Simulation summary

HgNaP (P63mc, no. 186) by DFT-PBEsol -> volume 25.3 Å³/atom
Ge2Pt5RuSi (Pm, no. 6) by DFT-PBE -> shortest distance from Si to its first shell of neighbours 2.349 Å, longest distance from Si to its first shell of neighbours 2.570 Å
Al5As5GaP (P3m1, no. 156), -2.25% biaxial strain in the (0001) plane by DFT-PBE -> volume 18.0 Å³/atom
C2SiTi (P63mc, no. 186), -1.5% uniaxial strain along [0001] by DFT-PBE -> mean transverse strain 0.333 %
I2Mg, 2D sheet, +1.6% uniaxial strain in its plane, at right angles to a shortest lattice vector by MACE-MPA-0 (machine-learned potential) (remark: without LO-TO splitting) -> top optical phonon 294 cm-1
CoRh (Pm-3m, no. 221) by DFT (LDA) -> density of states within about 0.2 eV of the Fermi level 1.966 states/eV per atom, mean Fermi velocity 2.515 10⁵ m/s, spin polarisation near the Fermi level -50.53 %, largest spin moment on one atom 1.988 μB
Al4As2PSb (Pm, no. 6), -3% biaxial strain in the (001) plane by HSE06@PBE -> computed smallest direct gap 0.962 eV
Ge2Si (I-4m2), +2% biaxial strain in the (001) plane by HSE06@PBE -> computed band gap 0.67 eV
NbGeSb (P4/nmm), -1.5% uniaxial strain along [110] by DFT-PBEsol -> mean transverse strain 0.252 %
S3SeZn4 (P3m1, no. 156), +1% biaxial strain in the (0001) plane by DFT-PBE -> volume 21.3 Å³/atom
Ni2PdPt (R3m, no. 160) by MACE-MPA-0 (machine-learned potential) -> shear modulus (Hill average) 73.87 GPa, Young's modulus (Hill average) 197.5 GPa, elastic constant C11 334.5 GPa, elastic constant C12 157.5 GPa, elastic constant C13 132.9 GPa, elastic constant C33 306.7 GPa
In (Im-3m) by DFT-PBE -> volume 27.3 Å³/atom; vs experiment: In (I4/mmm): volume 26.14 Å³/atom (diffraction)
F4InK (I-4m2, no. 119) by DFT-r2SCAN (remark: doubtful) -> hole mass (harmonic mean over directions) 4.493 m_e
Cu2F9MnRb3 (P4/mmm, no. 123) by DFT-r2SCAN -> largest spin moment on one atom 4.460 μB
simple cubic Bi by DFT (LDA) -> density of states within about 0.2 eV of the Fermi level 0.550 states/eV per atom
FeNi6Pt (P4/mmm, no. 123) by DFT-PBE -> lattice constant a 3.608 Å, lattice constant c 7.170 Å, density 10.73 g/cm³, mean distance to the nearest neighbour 2.505 Å, shortest distance from Fe to its first shell of neighbours 2.489 Å, longest distance from Fe to its first shell of neighbours 2.552 Å
AgCuInPd (P3m1, no. 156) by PET-OMAD-S (machine-learned potential) -> shear modulus (Hill average) 30.92 GPa, Young's modulus (Hill average) 85.14 GPa, elastic constant C11 135.3 GPa, elastic constant C12 93.81 GPa, elastic constant C13 100.5 GPa, elastic constant C33 196.0 GPa
F4NaY (R-3m, no. 166), at 7.5 GPa by GW (G0W0 from PBEsol) -> computed smallest direct gap 10.91 eV
Ba4ZrTiSn2O12 (I4/mmm), +1% biaxial strain in the (100) plane by DFT-PBEsol -> volume 14.1 Å³/atom
CGePb2 (P3m1, no. 156) by DFT-PBE -> bulk modulus 48 GPa
CNV2 (P4/mmm, no. 123) by DFT-PBE (remark: without LO-TO splitting) -> top optical phonon 594 cm-1
In2GaAl2P5 (Cm), -1% biaxial strain in the (001) plane by MACE-MPA-0 (machine-learned potential) -> volume 22.8 Å³/atom
Co3Rh3W2 (Amm2, no. 38) by WC -> net moment 0.15 μB/atom
Al2LaO6Y (R32, no. 155) by DFT-PBE -> mean electron mass 1.26 m_e